First-principles data

BaRhSbO₆ in P312 was studied in SevenNet-l3i5 (machine-learned potential), where its formation enthalpy equals -1.50 eV per atom. A bismuth dopant on a tellurium site (site 2 of 3) in Cd₅ZnSe₃Te₃ in P3m1 (substituted fraction x = 1/9) was studied in LDA (remark: doubtful: it includes the strain energy of another functional's geometry), where its substitution energy equals 1.97 eV. zinc-blende GaN was studied in DD-r2SCANH, where its calculated largest eigenvalue gap in the neighborhood of the Fermi level equals 3.484 eV and its calculated gap between the highest occupied and lowest unoccupied levels equals 3.484 eV. Experiment gives it a band gap of 3.3 eV (zincblende, extrapolated to 0 K). A thin (100)-oriented layer of intermetallic CaAu₂GaAl (approximately 8 Å thick, with In on the outermost Al sites) was studied in r2SCAN, where its near-Fermi-level density of states (DOS, window half-width ≈ 0.2 eV) equals 0.512 states/eV per atom. Within HSE06, a neutral hydrogen interstitial in RaGa₂SiSe₆ in P1 (cell size N_atoms = 30) (remark: doubtful) is found to have a calculated largest eigenvalue gap in the neighborhood of the Fermi level of 1.414 eV. Within r2SCAN, the (001) surface of chromium arsenide (Cr₂As) in P4/nmm (12.4 Å thick) is found to have a net spin moment of 1.84 μB per atom. Within vdW-DF3-opt2, magnesium lead fluoride (MgPbF₆) in R3̄ is found to have a calculated energy gap of 3.31 eV. Within r2SCAN, a KBS₂(112̄0) slab in R3̄c (7.8 Å thick) is found to have a calculated Eg (direct) of 3.124 eV. chalcopyrite MgSiAs₂ in I4̄2d was studied in ωB97X, where its calculated largest eigenvalue gap in the neighborhood of the Fermi level equals 6.132 eV and its calculated gap between the highest occupied and lowest unoccupied levels equals 6.132 eV. Measurements on it find a band gap of 1.83 eV. The (001) surface of calcium iron nitride (Ca₂FeN₂) in C2/m (11.2 Å thick) was studied in HSE06 (remark: not the ground state), where its net spin moment equals 0.40 μB per atom. Within PBEsol, a sulfur dopant on a silicon site in Ca₃SiO in Imma (substituted fraction x = 1/6) is found to have a calculated largest eigenvalue gap in the neighborhood of the Fermi level of 0.274 eV and a calculated gap between the highest occupied and lowest unoccupied levels of 0.000 eV. Experiment gives undoped Ca3SiO (Imma) a band gap of 0.87 eV (powder, diffuse reflectance). Within PBEsol, calcium indium sulfide (CaIn₂S₄) in I422 is found to have an effective mass of electrons of 0.27 m_e.